Simulation summary

compound  symmetry  system  functional  atomic volume [Å³/atom]  experiment
NaCdI3  R-3  -  HSE06  37.2  -
CdZn4S3Te2  Imm2, no. 44  -  PBEsol  23.6  -
Y3AlTe6  R-3, no. 148  at 4 GPa  MACE-MPA-0 (machine-learned potential)  29.9  -
C12H4I4O2S4  P-1, no. 2  at 4 GPa  rVV10  14.4  C12H4I4O2S4 (P-1) at ambient pressure: volume 17.76 Å³/atom (300 K, diffraction)
CoPd2PtTe6  R-3, no. 148  -  HSE06  22.9  -
CoPd4Ga5  P4/mmm, no. 123  -  MACE-MPA-0 (machine-learned potential)  14.3  -
Co3Cu3Al2  Amm2, no. 38  -  PBEsol  11.3  -
TiZrPtS6  P3m1, no. 156  -  r²SCAN+D3(BJ)  20.2  -